1. ordered Ge0.125Si0.875 [Cmm2, #35], at p = 3 GPa: PET-OMAD-S (machine-learned potential) (remark: without LO-TO splitting) top zone-centre optical mode 530 cm-1
2. K1 Li1 O6 Ta2 [C2, #5]: PBE0@PBE computed band-gap energy 6.84 eV
3. ZrI4 [P-43m]: HSE06 computed band-gap energy 3.42 eV
4. ordered W0.6Mo0.4Si2 [C2/m, #12], uniaxial strain ∥ [010]: +2%: PBEsol V/N 13.5 A^3/atom
5. LiNbO3-type MgTiO3 [R3c]: SevenNet-0 (machine-learned potential) (remark: without LO-TO splitting) top zone-centre optical mode 750 cm-1; vs lab value: MgTiO3 (R-3): highest zone-centre phonon 714 cm⁻¹ (powder, 293 K, Raman spectroscopy)
6. Gd1 Th1 [Pm-3m, #221]: PBEsol+U (remark: not the ground state) average DOS within approximately ±0.2 eV of the Fermi level 1.754 states/eV per atom, average Fermi velocity 3.468 10⁵ m/s, spin polarization P close to the Fermi level -7.43 %, largest single-site spin moment (m_max) 6.992 μ_B
7. Cs2IBr [Fm-3m]: WC Voigt-Reuss-Hill Poisson ratio ν_VRH 0.287, speed of sound (longitudinal, polycrystalline) 2.303 km s⁻¹, transverse sound velocity v_t of the polycrystalline aggregate 1.258 km s⁻¹, Debye temperature derived from elastic moduli 120.4 K
8. cubic perovskite RbZnF3 [Pm-3m]: PBEsol bulk modulus B 79 GPa
9. TaWMo3Cu [R3m]: EAM (force field) bulk modulus B 229 GPa
10. Al1 La1 O3 [I4/mcm, #140]: PBEsol static dielectric constant κ 26.7; vs lab value: Al1 La1 O3 (phase not stated): static permittivity 23 (298 K, approximate)
11. Cl1 Ni3 Sb1 Y2 [R3m, #160]: MACE-MPA-0 (machine-learned potential) (remark: without LO-TO splitting) top zone-centre optical mode 231 cm-1
12. Be1 Hg2 S2 Se1 [P3m1, #156]: PBEsol V/N 22.5 A^3/atom
13. InGaN2 [P3m1]: GW (G0W0 from PBE) computed band-gap energy 0.74 eV; vs lab value: In0.5Ga0.5N (alloy, wurtzite, P63mc): band gap 1.75 eV (film, 295 K, optical absorption)
14. ordered In0.75Ga0.25Se [P3m1, #156], ε_biax = -1% in the (0001) plane: PBE+D3(BJ) V/N 27.8 A^3/atom
15. As1 O6 V1 Zn1 [Cm, #8]: PET-OMat-S (machine-learned potential) (remark: without LO-TO splitting) top zone-centre optical mode 932 cm-1
16. Mg2 Tl1 Zn1 [F-43m, #216]: PET-MAD-S 1.6 (machine-learned potential) V/N 21.4 A^3/atom